Calculated properties

Formula  Symmetry  Case  Functional  Remark  Result  experiment
BaScSiF  P4/nmm  -  DFT-r2SCAN  -  electron effective mass m* 2.42 m_e  -
MgLaAlPb2  P3m1  -  PET-OMat-S (machine-learned potential)  -  lowest q = 0 optical phonon frequency ν_opt (minus sign if imaginary) 49.94 cm⁻¹  -
HfZr2Se5S  Cm  -  rVV10  -  formation energy -1.4 eV atom⁻¹  -
VMoNbC3  Imm2  -  PET-OMat-S (machine-learned potential)  -  G_VRH 75.80 GPa; VRH Young's modulus 209.3 GPa; Poisson's ratio (Voigt–Reuss–Hill average) 0.380; longitudinal sound speed in the polycrystalline material 7.284 km s⁻¹; isotropic aggregate V_S 3.201 km s⁻¹; Debye characteristic temperature from elastic data 494.2 K  -
RuOF  P3m1  -  DFT-r2SCAN  -  max. atomic spin moment m_s 0.597 μ_B  -
TaIr  I4_1/amd  -  DFT-PBEsol  -  lowest q = 0 optical phonon frequency ν_opt (minus sign if imaginary) 110.3 cm⁻¹; phonon resistivity ρ_ph perpendicular to c at T = 300 K 24.61 μΩ·cm; c-axis electron-phonon resistivity at 300 K 26.42 μΩ·cm; λ 0.637; electron MFP at 300 K 5.027 nm  -
SrMg2Ti2O7  Imm2  uniaxially strained by -1% along [100]  DFT-HSE06  -  calculated VBM–CBM gap 3.8 eV  -
InAlO3  P2_1/m  -  DFT-r2SCAN  -  calculated minimum direct band gap 3.150 eV  -
B3PAsSb  P3m1  (0001)-plane biaxial strain: -1.5%  DFT-r2SCAN  -  calculated minimum direct band gap 1.907 eV  -
In3P2Sb  Cm  -  DFT-PBEsol  -  bulk modulus B 56 GPa  -
Cu2Ti  Cmcm  -  r2SCAN+SOC  -  DOS near E_F (about ±0.2 eV) 0.511 states/eV per atom  -
L12 TaRh3  Pm-3m  +1.2% uniaxial strain along [001]  r2SCAN+rVV10  -  atomic volume 14 A^3/atom  unstrained TaRh3 (Pm-3m): volume = 14.38 Å³/atom (diffraction)
Zr2PdAu3  P4mm  -  OFR2  -  formation energy -0.7 eV atom⁻¹  -
indium sulfide bromide  C2/m  -  HSE06+BSE  -  index of refraction n at a wavelength of 589 nm accounting for electron-hole attraction 2.396  -
RbAgF2  R-3m  -  DFT-r2SCAN  -  electron effective mass m* 1.00 m_e  -
BaCa2SeO6  R-3  -2% biaxial strain in the (0001) plane  PET-OMat-S (machine-learned potential)  without LO-TO splitting  highest phonon wavenumber at q = 0 (without LO–TO splitting) 669 cm⁻¹  -